ordered Sc2Se1.5S0.5Te (C2) | HSE03+SOC | calculated VBM–CBM gap: 1.17 eV
ordered NaAgSe0.5Te0.5 (P-6m2) | r2SCAN0 | calculated VBM–CBM gap: 1.44 eV
rock-salt OZn, +3.6% shear strain between [110] and [001] | DFT (r2SCAN) | calculated VBM–CBM gap: 1.47 eV [observed: unstrained OZn (P63mc): band gap = 3.35 eV (300 K)]
HfTi2Zn3 (P-3m1) | MS-B86bl | calculated VBM–CBM gap: 0.00 eV
B2 CoGa (Pm-3m), +2% uniaxial strain along [001], other dimensions held | hybrid DFT (HSE06) | calculated VBM–CBM gap: 0.00 eV
SnGeO2 (P4/nmm), +2% uniaxial strain along [100], other dimensions held | DFT-LDA | calculated VBM–CBM gap: 0.88 eV
wakefieldite (O4VY) | OFR2 | calculated VBM–CBM gap: 2.98 eV [observed: band gap = 3.7 eV (phosphor host, Eu activated)]
ordered Cd0.8Hg0.2S0.8Te0.2 (Imm2), -1% biaxial strain in the (001) plane | DFT (r2SCAN) | calculated VBM–CBM gap: 0.58 eV
Al2GaN3 (Immm), -0.75% biaxial strain in the (010) plane | GLLB-SC | calculated VBM–CBM gap: 4.79 eV [observed: Al2GaN3 (alloy, P63mc): band gap = 4.87 eV (film, optical transmittance and reflectance)]
C2Ge2SnV3 (Pmm2) | hybrid DFT (HSE06) (remark: doubtful: the cell isn't fully relaxed) | calculated VBM–CBM gap: 0.00 eV
InGeS3 (C2/m), -2% biaxial strain in the (001) plane | HISS | calculated VBM–CBM gap: 2.14 eV
CaGa2Li2Sc (P-3m1), +1.5% biaxial strain in the (0001) plane | hybrid DFT (HSE06) | calculated VBM–CBM gap: 0.00 eV
GaY3 (P4/mmm) | DFT-LDA | calculated VBM–CBM gap: 0.00 eV
Ca2CuSr (P4mm) | HSEsol | calculated VBM–CBM gap: 0.00 eV
Al3IrNi2Y3 (P-62m), on the lattice of Y3IrPd2Al3 | hybrid DFT (HSE06) | calculated VBM–CBM gap: 0.00 eV
C3PbSi3Sn (Pm), +2% biaxial strain in the (001) plane | AM05 | calculated VBM–CBM gap: 0.00 eV
Cs2Pb2BrCl5 (Cm) | hybrid DFT (HSE06) | calculated VBM–CBM gap: 4.03 eV
HfTaTi2N4 (I4/mmm) | hybrid DFT (HSE06) | calculated VBM–CBM gap: 0.00 eV
Ga3Ge3S2Sb3Se (P31m), -2% uniaxial strain along [11-20] | HSE06+D3(BJ) | calculated VBM–CBM gap: 0.65 eV
MoO3-II (P2_1/m), -1.5% uniaxial strain along [001] | hybrid DFT (HSE06) | calculated VBM–CBM gap: 3.36 eV [observed: unstrained MoO3 (orthorhombic layered, Pnma): band gap = 3.0 eV]
AuCuRb2Se2 (C2/m) | B1WC | calculated VBM–CBM gap: 2.47 eV
AlBIr4Mg4 (C2/m) | hybrid DFT (HSE06) | calculated VBM–CBM gap: 0.00 eV
Ga2Se3 (I41md), +2.4% biaxial strain in the (001) plane | hybrid DFT (HSE06) | calculated VBM–CBM gap: 2.71 eV [observed: unstrained Ga2Se3 (phase not stated): band gap = 1.9 eV]
hexagonal CdS, -2% uniaxial strain along [0001] | DFT-LDA | calculated VBM–CBM gap: 0.91 eV [observed: unstrained CdS (P63mc): band gap = 2.4 eV (bulk)]